DFT-PBEsol predicts that Rb2VCl3F (space group Immm) (+1.6% uniaxial strain along [001]) (remark: not the ground state) has a magnetization M of 0.43 μB per atom.
mBEEF predicts that La2CoNiO6 (space group R-3) (+1.2% shear strain between [11-20] and [1-100]) has a magnetization M of 0.30 μB per atom.
mBEEF predicts that Cu3Au-type Mn3Ge (-1% biaxial strain in the (001) plane) has a magnetization M of 1.77 μB per atom. When unstrained Mn3Ge (D0_22, I4/mmm) is measured, the saturation moment per atom is 0.23 μB (298 K, composition Mn3.4Ge).
PBEsol+SOC predicts that CoIrPt4 (space group C2/m) has a magnetization M of 0.49 μB per atom.
rVV10+SOC gives MnFeSe2 (space group P-4m2) (remark: doubtful: the run may have ended in a false, metastable or unconverged electronic or spin state) a magnetization M of 0.85 μB per atom.
DFT-PBEsol gives AuCrO2 (space group Cmcm) a magnetization M of 0.00 μB per atom.
DFT-PBEsol predicts that manganese monogermanide (MnGe) (space group P6/mmm) has a magnetization M of 0.89 μB per atom. When MnGe (B20, P213) is measured, the saturation moment per atom is 0.95 μB (in a saturating field, 5 K, approximate; field-induced technical saturation above about 13 T, helimagnet, magnetization curves).
DFT (LDA) gives Sc5Co4Ni (space group P4/mmm) a magnetization M of 0.00 μB per atom.
DFT-r2SCAN gives infinite-layer LaNiO2 (-0.8% biaxial strain in the (001) plane) a magnetization M of 0.23 μB per atom.
DFT-PBEsol gives nickel(II) orthosilicate (Ni2SiO4) (space group Fd-3m) (+1.6% biaxial strain in the (110) plane, other dimensions held) a magnetization M of 0.57 μB per atom.
HISS predicts that ZrV2S4Se2 (space group P-3m1) has a magnetization M of 0.25 μB per atom.
LAK gives B2 ZnMn (space group Pm-3m) a magnetization M of 1.95 μB per atom.
AM05+SOC gives CrRh4 (space group I4/m) a magnetization M of 0.31 μB per atom.
LAK gives BaMnWO6 (space group P312) (+1% uniaxial strain along [11-20]) a magnetization M of 0.33 μB per atom.
HSE03 gives CrAuSe4 (space group P2/m) a magnetization M of 0.00 μB per atom.
DFT-r2SCAN gives CrIr3 (space group Pm-3m) (+1.5% biaxial strain in the (110) plane, other dimensions held) a magnetization M of 0.35 μB per atom.
vdW-DF-C09 predicts that L10 IrMn (+2.25% uniaxial strain along [001]) has a magnetization M of 0.00 μB per atom.
DFT-HSE06 predicts that MnRu2Sn (space group R-3m) has a magnetization M of 0.00 μB per atom.
PBEsol+SOC gives GdIr2Ga2 (space group I4/mmm) (+2% uniaxial strain along [001], other dimensions held) a magnetization M of 1.41 μB per atom.
PBEsol+U gives Gd2Ni2GeSi (space group P-6m2) a magnetization M of 2.48 μB per atom.
DFT-PBEsol gives NiPt (space group R-3m) (+2.25% biaxial strain in the (10-10) plane) a magnetization M of 0.49 μB per atom. In the lab, unstrained Ni0.5Pt0.5 (alloy, Fm-3m) shows a saturation moment per atom of 0.22 μB (average moment per atom).
DFT-PBEsol gives Fe3CoMn2 (space group P4/mmm) (at 5 GPa) (remark: doubtful) a magnetization M of 0.43 μB per atom.
DFT-PBEsol predicts that EuAgSn3 (space group I4mm) has a magnetization M of 1.39 μB per atom.
DFT-r2SCAN gives SrMn2Sn2 (space group I4/mmm) a magnetization M of 0.00 μB per atom.
HISS predicts that Zn2VO4 (space group C2/m) has a magnetization M of 0.14 μB per atom.
r²SCAN+rVV10 gives nickel perrhenate (NiRe2O8) (space group P-3m1) a magnetization M of 0.18 μB per atom.
DFT-r2SCAN predicts that BeMn3Te4 (space group P3m1) (on the lattice of BeCd3Te4) has a magnetization M of 1.88 μB per atom.
optPBE-vdW predicts that MoCo3 (space group Pmmn) has a magnetization M of 0.35 μB per atom.
r²SCAN+SOC predicts that MoRuIrO6 (space group P3m1) (+1% biaxial strain in the (0001) plane) has a magnetization M of 0.21 μB per atom.
r²SCAN+rVV10 predicts that Cd2Mn3SSe4 (space group R3m) (remark: not the ground state) has a magnetization M of 1.50 μB per atom.
r²SCAN+SOC gives CsFeF6 (space group R-3m) (on the lattice of CsOsF6) a magnetization M of 0.37 μB per atom.
DFT-r2SCAN predicts that vanadium diselenide (VSe2) (space group R3m) has a magnetization M of 0.33 μB per atom.